Computed values

Task: estimate the GW (G₀W₀@r²SCAN) result for wurtzite CdTe [P63mc].
Answer: calculated band gap 1.68 eV
In experiments on CdTe (P63mc), the band gap is 1.47 eV (film, UV-Vis absorption).